{"compound": "t-elemental selenium", "system": "shear strain of +4.5% between the [11-20] and [0001] directions", "observed": "unstrained Se (P3221): smallest direct gap 1.95 eV (at an unstated temperature)", "method": "rev-vdW-DF2", "remark": "doubtful: it relaxed to a cell whose proportions differ from the given one's by over 8%", "calculated minimum direct band gap [eV]": 0.420}
{"compound": "TaNbPt2Se6Te2", "space_group": "No. 156", "method": "rVV10", "mean atomic volume [Å³ per atom]": 24.2}
{"compound": "Mg2AlSi2", "space_group": "No. 71", "method": "r2SCAN+D3(BJ)", "mean atomic volume [Å³ per atom]": 17.6}
{"compound": "W5RuNi2", "space_group": "No. 115", "method": "PET-OMat-S (machine-learned potential)", "VRH shear modulus G [GPa]": 104.5, "E_VRH [GPa]": 278.2, "elastic constant C11 [GPa]": 535.7, "elastic constant C12 [GPa]": 129.8, "elastic constant C13 [GPa]": 153.7, "elastic constant C33 [GPa]": 520.2}